DFT results

Task: estimate the r2SCAN result for RhCu<sub>5</sub>Au<sub>6</sub> in Immm.
Answer: zz component of the Rh electric-field-gradient tensor in its principal axis system -2.05 ×10²¹ V/m² and η<sub>Q</sub>(Rh) 0.55

Q: What does r2SCAN give for CaCu<sub>2</sub>Si in Cmcm?
A: The g(E<sub>F</sub>) is 0.41 per eV per atom.

Task: estimate the r²SCAN shifted to the HSE06 gap result for Rb<sub>3</sub>NpF<sub>8</sub> in I4/mmm.
Answer: zero-frequency electronic refractive index 1.50, clamped-ion dielectric permittivity ε(∞) 2.24, refractive index at a wavelength of 589 nm 1.51, Δn(λ → ∞) 0.006, birefringence at 589 nm 0.006 and reciprocal dispersive power 51

Task: estimate the r2SCAN result for ScHf<sub>2</sub>Ni<sub>2</sub> in P4/mbm.
Answer: worst-axis resistivity scaling figure of merit ρ<sub>0</sub> × λ 18.5 ×10⁻¹⁶ Ω m²

Q: What does r²SCAN+rVV10 give for CaErAgTe<sub>3</sub> in P2<sub>1</sub>/m?
A: The effective electron mass at 5° to the a direction is 0.22 m0, the effective mass of electrons along the crystallographic b axis is 0.30 m0 and the electron mass 5° off the ab-plane normal is 1.6 m0.

Task: estimate the r²SCAN+rVV10 result for CeHoH<sub>2</sub>I<sub>4</sub> in P-6m2.
Answer: minimum Ce–H interatomic distance 2.34 Å, minimum Ho–H interatomic distance 2.34 Å, minimum Ho–I interatomic distance 3.12 Å and minimum Ce–I interatomic distance 3.21 Å

Q: What does r²SCAN+U give for EuMnOTe<sub>2</sub> in C2/m?
A: The Curie point is 293 K, the MFA critical temperature T<sub>c</sub> is 386 K, the Weiss temperature θ<sub>W</sub> is 162 K and the magnon band width is 98 meV.

Q: What does r²SCAN shifted to the HSE06 gap give for Li2EuGeSe2S2 in C2?
A: The principal refractive index at 589 nm (20° from a) is 2.47, the refractive index n<sub>b</sub> at 589 nm is 2.52 and the refractive index at 589 nm at 20° to the c axis is 2.52.

Q: What does r²SCAN+SOC give for inverse Heusler Fe<sub>2</sub>CoGe?
A: The spin part of the magnetisation is 1.50 T.
In experiments on it, the saturation moment per atom is 1.25 μB (polycrystal, 5 K, SQUID magnetometry at 5 T).

Q: What does HSE06 give for C<sub>6</sub>H<sub>6</sub>Br<sub>2</sub> in P3<sub>2</sub>21?
A: The calculated smallest direct gap is 3.02 eV and the calculated energy gap including spin-orbit interaction is 2.94 eV.

Q: What does r2SCAN give for Tl<sub>2</sub>Re<sub>3</sub>S<sub>6</sub> in C2/c?
A: The rate of change of the band gap with pressure is -43.8 meV/GPa, the calculated change in band gap per unit volumetric strain is 1.85 eV, the calculated direct band gap deformation potential ∂E<sub>g</sub>,dir/∂ln V is 1.76 eV and the modulus of hydrostatic compression is 42.3 GPa.

Task: estimate the r2SCAN result for CaNiPaS4 in P21/m.
Answer: Ni quadrupolar coupling magnitude 25.4 MHz and highest zero-field quadrupole resonance frequency of the Ni nuclei 13.1 MHz

Q: What does r²SCAN+rVV10 give for Sr<sub>2</sub>SnSe<sub>3</sub> in Immm?
A: The stiffness matrix element C<sub>44</sub> is 17.4 GPa, the stiffness matrix element C<sub>55</sub> is 51.7 GPa and the stiffness matrix element C<sub>66</sub> is 17.8 GPa.

Q: What does r2SCAN give for Pd3AgAu4 in C2/m?
A: The formation energy from the elements is -0.09 eV atom⁻¹.

Task: estimate the r²SCAN+rVV10 shifted to the HSE06 gap result for C<sub>12</sub>H<sub>14</sub>O<sub>10</sub> in P-1.
Answer: zero-frequency electronic refractive index 1.70, clamped-ion dielectric permittivity ε(∞) 2.88, refractive index at a wavelength of 589 nm 1.74, Δn(λ → ∞) 0.253, birefringence at 589 nm 0.294 and reciprocal dispersive power 22

Q: What does r²SCAN+rVV10 give for LiBaBiSe<sub>3</sub> in P2<sub>1</sub>/m?
A: The mean energy of the filled selenium 4p states measured from the valence band edge is -1.53 eV.